Compound; Symmetry; Case; Method; Remark; Volume [Å³/atom]; experiment
tetragonal Cu2ZnZrS4 (copper zinc zirconium sulfide); I-4; -; PET-OMat-S (machine-learned potential); -; 20.2; -
monoclinic Sn2PbSi5 (tin lead silicide); Cm; -; MACE-MPA-0 (machine-learned potential); -; 26.1; -
CsCu2Cl3; Cmcm; -; WC; doubtful: it relaxed to a cell whose proportions differ from the given one's by over 8%; 24.7; volume = 26.32 Å³/atom (diffraction)
monoclinic Hf2SeTe3; Pm; -; PET-MAD-S 1.6 (machine-learned potential); -; 30.9; -
rhombohedral LiSbOS; R3m; -; DFT (PBEsol); -; 15.8; -
HfZrS4; I-4m2; -; DFT-LDA; -; 21.9; -
trigonal W2Zr2Se7Te; P3m1; -; GFN1-xTB (tight binding); doubtful: it relaxed to a cell whose proportions differ from the given one's by over 8%; 21.4; -
orthorhombic Hf2ZrC3 (hafnium zirconium carbide); Fmmm; -; SevenNet-l3i5 (machine-learned potential); -; 12.8; -
monoclinic Ga3AlN4 (gallium aluminum nitride); Cm; -; SevenNet-0 (machine-learned potential); -; 11.4; -
Au3Zn2; R-3m; -; DFT (PBEsol); -; 15.7; -
diamond cubic silicon; -; -; LAK; -; 20.4; volume = 20.02 Å³/atom (300 K, diffraction)
MgZn3O4; Cm; P3m1 order; DFT-LDA; -; 11.5; -
trigonal BAlPSb; P3m1; -; DFT (PBEsol); -; 17.6; -
Cd6PAs3; R-3m; -; DFT (r2SCAN); -; 25.4; -
tetragonal Lu2GaScO6 (lutetium gallium scandium oxide); P4/mmm; at 10 GPa; DFT-LDA; -; 10.7; -
monoclinic InAu7O4 (indium gold oxide); C2/m; +2% biaxial strain in the (100) plane; DFT (PBE); -; 19.6; -